Calculated properties

NaCl-type terbium mononitride by B3LYP (remark: 4f levels left out) -> calculated least direct gap 1.68 eV
B2 TiOs by RPBE -> volume 15 Å³ per atom [measured: volume 14.61 Å³/atom (diffraction)]
c-hafnium(IV) nitride by AM05 -> volume 10 Å³ per atom [measured: volume 10.75 Å³/atom (diffraction)]
CoS2 (space group Pa-3) by rev-vdW-DF2 -> isotropic shear modulus 79.2 GPa, isotropic Young's modulus 194 GPa, isotropic Poisson's ratio 0.223, elastic constant C11 229 GPa, elastic constant C12 60.5 GPa, elastic constant C13 60.5 GPa
rock-salt gadolinium arsenide by DFT (PBEsol) -> energy of formation -1.6 eV per atom [measured: formation enthalpy -74.4 kcal/mol (NaCl structure)]
filled skutterudite LaFe4Sb12 by revPBE+D3 -> volume 22 Å³ per atom
w-aluminum nitride by PBE+D3 -> energy of formation -1.5 eV per atom [measured: formation enthalpy -318 kJ/mol, or -1.648 eV/atom (hexagonal, 298 K)]
Cr2GaC (space group P63/mmc) by DFT (r2SCAN) -> cohesive energy 4.45 eV per atom
rock-salt potassium iodide by HSEsol -> static permittivity 5 [measured: static permittivity 4.94 (NaCl structure)]
red bronze KMo3O9 (space group #12) by HSEsol -> volume 14 Å³ per atom [measured: volume 13.59 Å³/atom (diffraction)]
YCo3B2 (space group #191) by vdW-DF-cx -> volume 11 Å³ per atom [measured: volume 11.01 Å³/atom (diffraction)]
ErVO4 (space group I41/amd) by rVV10 -> lattice constant a 7.132 Å, lattice constant c 6.317 Å [measured: a = 7.101, c = 6.274 Å (X-ray powder diffraction)]